Calculated properties

Task: estimate the HSE06+D4 result for the (11-20) ordered Mg0.5Zn0.5Se surface [P3m1, trigonal] (slab thickness = 6.2 Å).
Answer: E_vac − E_CBM 3.16 eV

Q: What does revPBE+D3(BJ) give for the (11-20) ordered Ga0.5Al0.5Sb surface [R3m, rhombohedral] (slab thickness = 8.7 Å)?
A: The E_vac − E_CBM is 3.76 eV.

Q: What does r²SCAN give for the (11-20) ordered InAs0.4Sb0.6 surface [R3m, rhombohedral] (slab thickness = 4.5 Å)?
A: The E_vac − E_CBM is 3.65 eV.

Task: estimate the RPBE+D3(BJ) result for the (110) zinc-blende InP surface (slab thickness = 6.3 Å).
Answer: E_vac − E_CBM 4.45 eV
In experiments on the (110) surface of InP (F-43m), the electron affinity is 4.4 eV ((110) face, derived from the photoelectric threshold).

Task: estimate the GGA-PBEsol result for the (0001) 1T-Li2MnO2 surface (slab thickness = 10.5 Å) (remark: doubtful).
Answer: E_vac − E_CBM 1.34 eV

Q: What does GGA-PBE give for the (11-20) PbCdTe2 surface [R-3m, rhombohedral] (slab thickness = 9.0 Å)?
A: The E_vac − E_CBM is 4.06 eV.

Q: What does r²SCAN give for the (010) HfMoO5 surface [Cm, monoclinic] (slab thickness = 3.8 Å)?
A: The E_vac − E_CBM is 4.25 eV.

Task: estimate the TPSS result for the (110) ZrSnS4 surface [Imma, orthorhombic] (slab thickness = 10.2 Å).
Answer: E_vac − E_CBM 4.89 eV